Computed values

Task: estimate the HSE result for BaVO2(PO4) (P21/c).
Answer: calculated energy band gap 4.10 eV

Q: What does HSE give for FeAlF6 (R-3)?
A: The calculated energy band gap is 5.62 eV.

Task: estimate the r2SCAN+rVV10 result for AlAgBr3Cl (No. 1).
Answer: calculated energy band gap 3.72 eV

Q: What does r²SCAN give for Ir2CaAs2 (No. 129)?
A: The calculated energy band gap is 0.00 eV.

Task: estimate the r2SCAN+rVV10 result for C12H20AuN3Se (No. 2).
Answer: calculated energy band gap 3.97 eV

Q: What does HSE give for Al2Co2Ge (No. 164)?
A: The calculated energy band gap is 0.00 eV.

Task: estimate the HSE result for C26H38N2 (No. 2).
Answer: calculated energy band gap 5.00 eV

Task: estimate the HSE result for SnI2O6F2 (No. 4).
Answer: calculated energy band gap 4.97 eV
In the lab, it shows a band gap of 4.08 eV.

Task: estimate the HSE result for ZnTeI (No. 12).
Answer: calculated energy band gap 1.90 eV

Q: What does HSE give for NiLuP (No. 194)?
A: The calculated energy band gap is 0.00 eV.

Q: What does HSE give for ZnRb2Cs2P2 (No. 166)?
A: The calculated energy band gap is 1.46 eV.

Q: What does HSE give for C16H12FNO2S (No. 2)?
A: The calculated energy band gap is 4.17 eV.

Q: What does HSE give for AlCo2ScC (No. 63)?
A: The calculated energy band gap is 0.00 eV.

Task: estimate the HSE result for α-SnCsBr3.
Answer: calculated energy band gap 0.68 eV

Task: estimate the HSE result for AuHgAg2Cl6 (No. 1).
Answer: calculated energy band gap 1.52 eV

Task: estimate the HSE result for C6H9N5Pd (No. 2).
Answer: calculated energy band gap 4.65 eV